Within r2SCAN, tetragonal Mo2ReGaGe5 (I4mm) is found to have an E_form of -0.1 eV per atom.
Within PBE, cubic VIr2Zn (Fm-3m) is found to have an E_form of -0.3 eV per atom.
UW4C4 (I4/m) was studied in r2SCAN, where its E_form equals -0.2 eV per atom.
Within HSEsol, gallium(III) antimonide is found to have an E_form of -0.2 eV per atom. When it is measured, the formation enthalpy is -41.9 kJ/mol.
Within r2SCAN, orthorhombic Lu12Ni5Pd2 (Imm2) is found to have an E_form of -0.4 eV per atom.
Within PBE, cubic CdV2O4 (Fd-3m) is found to have an E_form of -1.9 eV per atom.
Within r2SCAN, trigonal Mo2Be10C7 (P-3m1) is found to have an E_form of -0.3 eV per atom.
tetragonal GdHg3In4 (I4/mmm) was studied in r2SCAN, where its E_form equals -0.2 eV per atom.
cubic GdPtCu4 (F-43m) was studied in r2SCAN+rVV10, where its E_form equals -0.4 eV per atom.
tetragonal zinc aluminum telluride (I-42m) was studied in r2SCAN+rVV10, where its E_form equals -0.5 eV per atom.
CsU2Se6 (Immm) was studied in r2SCAN+rVV10, where its E_form equals -1.4 eV per atom.
Within r2SCAN, monoclinic RbCuPd2S4 (C2/m) is found to have an E_form of -0.6 eV per atom.
tetragonal Gd2Ru3Os2Ga9 (I4/mmm) was studied in r2SCAN, where its E_form equals -0.5 eV per atom.
Within r2SCAN, orthorhombic CuFe2CrS5 (Pnma) is found to have an E_form of -0.7 eV per atom.
Within r2SCAN+rVV10, orthorhombic BaMgS2 (Cmcm) is found to have an E_form of -2.1 eV per atom.
LiI (Fddd) was studied in PBE, where its E_form equals -1.2 eV per atom. Experimentally, LiI (NaCl type, Fm-3m) has a formation enthalpy of -64.6 kcal/mol (298 K).
cubic HfTaFe4 (F-43m) was studied in r2SCAN, where its E_form equals -0.2 eV per atom.
Within PBEsol, rhombohedral Mn4TaS8 (R-3m) is found to have an E_form of -0.6 eV per atom.
orthorhombic NaSr2InSn2 (Pmc21) (no spin) was studied in PBE, where its E_form equals -0.5 eV per atom.
Within r2SCAN, tetragonal MnZnGe (P4/nmm) is found to have an E_form of 0.0 eV per atom.
Within r2SCAN, orthorhombic K2AgSb (Cmcm) is found to have an E_form of -0.5 eV per atom.
Zr2Mo2I5Cl9 (P1) was studied in r2SCAN+U, where its E_form equals -1.4 eV per atom.
Within r2SCAN+rVV10, CsAg3Te2 (P-1) (no spin) is found to have an E_form of -0.5 eV per atom.
orthorhombic LiMoO2 (Pmmn) was studied in r2SCAN+U, where its E_form equals -2.0 eV per atom.
Within r2SCAN, orthorhombic ReNi (Pmma) is found to have an E_form of 0.0 eV per atom.
trigonal CuMg9O10 (P-3m1) was studied in PBE, where its E_form equals -2.4 eV per atom.
Within r2SCAN, Li2MgPb5 (C2/m) is found to have an E_form of -0.1 eV per atom.
Within PBE, hexagonal LaZn2 (P6/mmm) is found to have an E_form of -0.4 eV per atom. Measurements on LaZn2 (Imma) find a formation enthalpy of -101 kJ/mol, or -0.349 eV per atom (give or take 0.061, at 298 K, by solution calorimetry in tin).
Within r2SCAN+rVV10, triclinic Pb9C36ClF17 (P1) is found to have an E_form of -1.1 eV per atom.
Cs2AgCuO2 (Fmmm) was studied in r2SCAN, where its E_form equals -1.0 eV per atom.
Within r2SCAN, orthorhombic Rh2CuSi (Pnma) is found to have an E_form of -0.5 eV per atom.
Within r2SCAN, CaSi2B2O8 (Pnma) is found to have an E_form of -3.0 eV per atom.